[MACE-MPA-0 (machine-learned potential)] Ag1 In1 Te2 (P3m1, trigonal), (0001)-plane biaxial strain: -1.6%: average volume per atom = 34.5 A^3/atom [observed: unstrained Ag1 In1 Te2 (I-42d): volume 33.02 Å³/atom (diffraction)]